Ga2AlB2N5 in Imm2 (-3.6% biaxial strain in the (001) plane, other dimensions held) was studied in rVV10, where its lowest zone-center optical phonon frequency (negative if imaginary) equals 142.8 cm-1.
Within PET-OMAD-S (machine-learned potential), CrTeMo2O12 in I4mm is found to have a lowest zone-center optical phonon frequency (negative if imaginary) of -328.7 cm-1.
Within PBE+D3(BJ), a freestanding sheet of InSe is found to have a lowest zone-center optical phonon frequency (negative if imaginary) of 35.81 cm-1.
Within r2SCAN, Sr2TiNbO6 in P4/mmm (-3% (001) biaxial strain) is found to have a lowest zone-center optical phonon frequency (negative if imaginary) of -148.7 cm-1.
In the lab, unstrained SrTiO3 (cubic perovskite, Pm-3m) shows an electronic permittivity of 5.1 (single crystal, ellipsometry). cubic SrTiO3 in Pm-3m (-0.75% biaxial strain in the (111) plane) was studied in PBEsol, where its lowest zone-center optical phonon frequency (negative if imaginary) equals -43.84 cm-1 and its average ε∞ equals 6.343.
ZrN in P63/mmc (+1% uniaxial strain along [0001]) was studied in r2SCAN, where its lowest zone-center optical phonon frequency (negative if imaginary) equals 125.2 cm-1.
RuPt in P4/mmm (-0.8% (001) biaxial strain) was studied in r2SCAN, where its lowest zone-center optical phonon frequency (negative if imaginary) equals 156.8 cm-1.
Fe3Co3Cd2C2 in P4mm was studied in PET-OMat-S (machine-learned potential), where its lowest zone-center optical phonon frequency (negative if imaginary) equals 107.0 cm-1.
Within SevenNet-l3i5 (machine-learned potential), NiSnO3 in R3c is found to have a lowest zone-center optical phonon frequency (negative if imaginary) of 139.2 cm-1.
Within r2SCAN, HfVMo2 in P2/m is found to have a lowest zone-center optical phonon frequency (negative if imaginary) of 121.3 cm-1.
PtSSe in P-6m2 (in the MoSSe lattice) was studied in PBE+D3(BJ), where its lowest zone-center optical phonon frequency (negative if imaginary) equals -37.80 cm-1.
HgZnTe2 in R3m (+2.4% biaxial strain in the (11-20) plane) was studied in MACE-MPA-0 (machine-learned potential), where its lowest zone-center optical phonon frequency (negative if imaginary) equals 32.71 cm-1.